PBE predicts that HfOs2 (P63/mmc) has an average volume per atom of 16.8 Å3/atom.
PBE predicts that lithium borocarbide (LiBC) (No. 194) has an average volume per atom of 7.7 Å3/atom.
r2SCAN predicts that Sc$_{4}$N$_{2}$S$_{3}$ (No. 12) has an average volume per atom of 17.4 Å3/atom.
HSE06 predicts that KTcO(PO$_{4}$) (No. 15) has an average volume per atom of 12.5 Å3/atom.
r2SCAN gives magnesium hafnium sulfide (MgHfS$_{2}$) (No. 194) an average volume per atom of 17.3 Å3/atom.
r2SCAN predicts that protactinium iridium boride (PaIr$_{3}$B$_{2}$) (No. 191) has an average volume per atom of 13.6 Å3/atom.
PBE predicts that LaFe3 (P63/mmc) has an average volume per atom of 18.2 Å3/atom.
r2SCAN+rVV10 gives InTaS2 (P-6m2) an average volume per atom of 20.0 Å3/atom.
PBE predicts that sodium niobium sulfide (NaNbS$_{2}$) (No. 194) has an average volume per atom of 18.1 Å3/atom. Measurements on it find a volume of 17.81 Å³/atom (diffraction).
r2SCAN gives lanthanum beryllium hydride (LaBe$_{2}$H$_{7}$) (No. 4) an average volume per atom of 10.2 Å3/atom.
r2SCAN predicts that CoTeO2F2 (I41md) has an average volume per atom of 13.3 Å3/atom.
r2SCAN+rVV10 predicts that Be$_{11}$C$_{4}$N$_{2}$ (No. 166) has an average volume per atom of 7.1 Å3/atom.
r2SCAN+rVV10 predicts that SrCu2GeSe4 (Ama2) has an average volume per atom of 23.4 Å3/atom.
r2SCAN gives MgOsGe2 (Cmcm) an average volume per atom of 16.0 Å3/atom.
r2SCAN gives Zn2MnCr3O8 (C2) an average volume per atom of 10.3 Å3/atom.
r2SCAN+U predicts that potassium titanium oxide (KTiO$_{2}$) (No. 82) has an average volume per atom of 16.3 Å3/atom.
r2SCAN+rVV10 predicts that cesium tin telluride (Cs$_{4}$SnTe$_{3}$) (No. 160) has an average volume per atom of 56.9 Å3/atom.
r2SCAN+rVV10 predicts that europium orthosilicate (Eu$_{2}$SiO$_{4}$) (No. 12) has an average volume per atom of 13.7 Å3/atom. When Eu2SiO4 (Pnma) is measured, the volume is 14.10 Å³/atom (diffraction).
r2SCAN gives nickel vanadium nitride (NiVN) (No. 129) an average volume per atom of 9.4 Å3/atom.
r2SCAN+U gives francium lithium cerium fluoride (Fr$_{2}$LiCeF$_{6}$) (No. 225) an average volume per atom of 18.6 Å3/atom.
r2SCAN+U+rVV10 gives tungsten(III) chloride (WCl$_{3}$) (No. 71) an average volume per atom of 23.7 Å3/atom.
r2SCAN+U gives potassium iron palladium fluoride (KFePdF$_{6}$) (No. 149) an average volume per atom of 16.4 Å3/atom.
r2SCAN gives CoFeS2 (R3m) an average volume per atom of 18.3 Å3/atom.
r2SCAN+rVV10 predicts that molybdenum tetrachloride (MoCl$_{4}$) (No. 10) has an average volume per atom of 24.0 Å3/atom.